According to MACE-MPA-0 (machine-learned potential), MnNiGa (P6₃/mmc) has an enthalpy of formation of -0.28 eV/atom.
According to DFT (LDA), TiSnPt10P2 (I4/mmm) (remark: doubtful: it includes the strain energy of another functional's geometry) has an enthalpy of formation of -0.53 eV/atom.
According to DFT-PBEsol, La2Au2AlInGa4 (Pmm2) has an enthalpy of formation of -0.67 eV/atom.
At the RPA@r2SCAN level, SrAgAs (P-6m2) shows an enthalpy of formation of -0.82 eV/atom.
According to DFT-PBEsol, CaZn₂O₃ (Immm) has an enthalpy of formation of -1.88 eV/atom.
According to r2SCAN+rVV10, TlCuSe (P4/nmm) has an enthalpy of formation of -0.29 eV/atom. When TlCuSe (P4/nmm) is measured, the formation enthalpy is -81.37 kJ/mol (298 K, EMF of cells with a Cu+ solid electrolyte).
At the DFT-PBEsol level, TaNb₂Mo₃ (I4/mmm) shows an enthalpy of formation of -0.15 eV/atom.
At the rev-vdW-DF2 level, CdGeSe (P3m1) shows an enthalpy of formation of -0.09 eV/atom.
At the BEEF-vdW level, ordered GaAs₀.₅Sb₀.₅ (Aem2) (remark: doubtful: it includes the strain energy of another functional's geometry) shows an enthalpy of formation of -0.23 eV/atom.
According to r2SCAN+rVV10, Sc₂Ge₃S₃Te₃ (R3m) has an enthalpy of formation of -0.79 eV/atom.
At the r2SCAN+rVV10 level, Ni₂Ag₂In₅Bi (P3m1) shows an enthalpy of formation of 0.00 eV/atom.
According to DFT-r2SCAN, ordered CaSe₀.₈Te₀.₂ (I4/m) has an enthalpy of formation of -2.22 eV/atom.